DFT results

| compound | symmetry | system | functional | calculated band gap Eg [eV] | measured |
|---|---|---|---|---|---|
| monoclinic CuGeP3Si | Cc, monoclinic | - | r2SCAN+rVV10 | 0.4 | - |
| rhombohedral Na2O6TeTi | R3, rhombohedral | - | DFT-r2SCAN | 3.2 | - |
| Na2LiAlF6 | P21/c | - | DFT-HSE06 | 9.9 | - |
| tetragonal BC2Zr2 | I4/mmm, tetragonal | - | DFT-r2SCAN | 0.0 | - |
| tetragonal Br4NaTl | I-42m, tetragonal | - | r2SCAN+rVV10 | 2.1 | - |
| monoclinic Na2SO4 (disodium sulfate) | C2, monoclinic | - | DFT-HSE06 | 6.7 | - |
| orthorhombic BaGeN2 | Cmce, orthorhombic | - | DFT-HSE06 | 3.4 | - |
| rock-salt SnS | Fm-3m | - | r2SCAN+rVV10 | 0.0 | SnS (orthorhombic (GeS-type, Pnma)): band gap 1.16 eV (single crystal, 20 K, x-polarised optical absorption) |
| hexagonal F3LiTeTh | P-6m2, hexagonal | start: r²SCAN | GW (G₀W₀@r2SCAN) | 1.0 | - |
| TlAgTe | P4/nmm | - | DFT-r2SCAN | 0.7 | - |
| SrGa2I4 | C2/m | - | DD-RSH-CAM with spin-orbit coupling | 3.0 | - |
| monoclinic F2H7InN2 | C2/m, monoclinic | - | HSE06+D3 | 4.9 | - |
| monoclinic BiCsSb | C2/m, monoclinic | - | r2SCAN+rVV10 | 0.4 | - |
| β-trilithium tantalate | - | - | DFT-HSE06 | 6.2 | smallest direct gap 4.85 eV (diffuse reflectance) |
| orthorhombic Au2GeS3 | Cmc21, orthorhombic | - | DFT-HSE06 | 1.8 | - |
| orthorhombic Pb2Ta2O7 (lead pyrotantalate) | Cmc21, orthorhombic | - | DFT-HSE06 | 4.1 | - |
| CsAuSe2 | C2/c | - | DFT-HSE06 | 1.6 | - |
| monoclinic BF7RbSb | P21, monoclinic | - | DFT-HSE06 | 7.1 | - |
| tetragonal Cl4Cs2KRb | P4/mmm, tetragonal | - | DFT-HSE06 | 6.5 | - |
| tetragonal O4SnTi | I41md, tetragonal | - | DFT-HSE06 | 3.4 | - |
| orthorhombic KAlH4 (potassium tetrahydroaluminate) | Cmcm, orthorhombic | - | DFT-HSE06 | 3.5 | - |
| monoclinic MgS4Tl2Zr | C2/c, monoclinic | - | DFT-HSE06 | 1.4 | - |
| Li2TiWO6 | R3 | - | DFT-PBEsol | 2.9 | - |
| tetragonal In2LiTcTi2 | P4/mmm, tetragonal | - | DFT-r2SCAN | 0.0 | - |
| Nb3SbS6 | Cm | - | DFT-HSE06 | 0.6 | - |
| rhombohedral FeLiMn2O6 | R3, rhombohedral | - | r2SCAN+U | 1.1 | - |
| SnSO4 | C2 | - | DFT-HSE06 | 4.7 | - |
| monoclinic BrIN2Si2 | Pc, monoclinic | - | DD-r2SCANH with spin-orbit coupling | 5.5 | - |
| WO3 | P31m | - | DFT-HSE06 | 3.7 | WO3 (P21/c): band gap 2.7 eV |
| hexagonal HgPbPd3Tl | P-6m2, hexagonal | - | DFT-r2SCAN | 0.0 | - |
| tetragonal CdCsNaO2 | I-4m2, tetragonal | - | DFT-r2SCAN | 1.8 | - |
| alpha-BaO8P2Sn | - | - | DFT-HSE06 | 6.0 | optical gap 3.65 eV (UV absorption edge, UV-Vis absorption) |